DFT results

## orthorhombic Cu1 Hf1 S4 Y1 (Imma)
r2SCAN results
remark: without LO-TO splitting
highest-frequency Γ mode without LO–TO splitting: 356 cm⁻¹

## orthorhombic Hf1 N3 Sc2 (Immm)
PET-OMAD-S (machine-learned potential) results
remark: without LO-TO splitting
highest-frequency Γ mode without LO–TO splitting: 583 cm⁻¹

## tetragonal ordered Sn₀.₈₇₅Ge₀.₁₂₅ (I-42m)
PET-OMAD-S (machine-learned potential) results
remark: without LO-TO splitting
highest-frequency Γ mode without LO–TO splitting: 154 cm⁻¹

## triclinic F5 N2 P1 (P1), at 1.5 GPa
HSE06+D3(BJ) results
remark: without LO-TO splitting
highest-frequency Γ mode without LO–TO splitting: 2480 cm⁻¹

## chalcopyrite copper gallium sulfide (I-42d), -2% uniaxial strain along [110]
HISS+SOC results
remark: without LO-TO splitting
highest-frequency Γ mode without LO–TO splitting: 386 cm⁻¹
expt.: unstrained CuGaS2 (chalcopyrite, I-42d): highest zone-centre phonon = 372 cm⁻¹ (Raman spectroscopy)

## triclinic Mg6 O3 S1 Se2 (P1), at 6 GPa
r2SCAN results
remark: without LO-TO splitting
highest-frequency Γ mode without LO–TO splitting: 637 cm⁻¹

## orthorhombic ordered Mg₀.₂₅Zn₀.₇₅S₀.₇₅Se₀.₂₅ (Amm2), -2% biaxial strain in the (001) plane
PBEsol results
remark: without LO-TO splitting
highest-frequency Γ mode without LO–TO splitting: 362 cm⁻¹

## tetragonal vanadium diantimonide (I4/mcm), on the lattice of FeSb2
HSE06 results
remark: without LO-TO splitting
highest-frequency Γ mode without LO–TO splitting: 214 cm⁻¹

## trigonal Cd2 Pb1 S1 Te2 (P3m1)
PBEsol+SOC results
remark: without LO-TO splitting
highest-frequency Γ mode without LO–TO splitting: 236 cm⁻¹

## tetragonal Cs1 Li1 Te1 (P4/nmm)
PBEsol results
remark: without LO-TO splitting
highest-frequency Γ mode without LO–TO splitting: 311 cm⁻¹

## La2O2ClI (P4mm)
r2SCAN results
remark: without LO-TO splitting
highest-frequency Γ mode without LO–TO splitting: 464 cm⁻¹

## orthorhombic ordered AlP₀.₂₅As₀.₂₅Sb₀.₅ (Pmm2)
r2SCAN results
remark: without LO-TO splitting
highest-frequency Γ mode without LO–TO splitting: 400 cm⁻¹

## L10 NiFe, +1.5% biaxial strain in the (110) plane, other dimensions held
EAM (force field) results
remark: without LO-TO splitting
highest-frequency Γ mode without LO–TO splitting: 432 cm⁻¹

## tetragonal Ge3 Pt1 Sr1 (I4mm), +3.6% uniaxial strain along [001]
BEEF-vdW results
remark: without LO-TO splitting
highest-frequency Γ mode without LO–TO splitting: 204 cm⁻¹

## PdAuNiSn (P3m1)
MACE-MPA-0 (machine-learned potential) results
remark: without LO-TO splitting
highest-frequency Γ mode without LO–TO splitting: 217 cm⁻¹

## W5Ag (Cmmm), -1% biaxial strain in the (001) plane
r2SCAN results
remark: without LO-TO splitting
highest-frequency Γ mode without LO–TO splitting: 206 cm⁻¹

## cubic ordered Mg₀.₂₅Cd₀.₇₅S (P-43m)
r2SCAN results
remark: without LO-TO splitting
highest-frequency Γ mode without LO–TO splitting: 332 cm⁻¹

## trigonal As1 In6 P3 Sb2 (P3m1), -0.5% uniaxial strain along [1-100]
SG4 results
remark: without LO-TO splitting
highest-frequency Γ mode without LO–TO splitting: 310 cm⁻¹

## ScCuSn (P63mc)
HISS results
remark: without LO-TO splitting
highest-frequency Γ mode without LO–TO splitting: 267 cm⁻¹

## trigonal Nb1 O9 Ti1 W1 (P3m1)
PET-OMat-S (machine-learned potential) results
remark: without LO-TO splitting
highest-frequency Γ mode without LO–TO splitting: 859 cm⁻¹

## Li2ZnThTe4 (P2/m)
PBEsol results
remark: without LO-TO splitting
highest-frequency Γ mode without LO–TO splitting: 288 cm⁻¹

## tetragonal Cl4 Cs2 F2 Ge1 (I4/mmm), +3% biaxial strain in the (001) plane
PBEsol results
remark: without LO-TO splitting
highest-frequency Γ mode without LO–TO splitting: 586 cm⁻¹

## Mg4ZnCd3In4 (P-43m)
r2SCAN results
remark: without LO-TO splitting
highest-frequency Γ mode without LO–TO splitting: 205 cm⁻¹

## monoclinic ordered Zr₀.₅Ti₀.₅S₃ (Pm)
rVV10 results
remark: without LO-TO splitting
highest-frequency Γ mode without LO–TO splitting: 534 cm⁻¹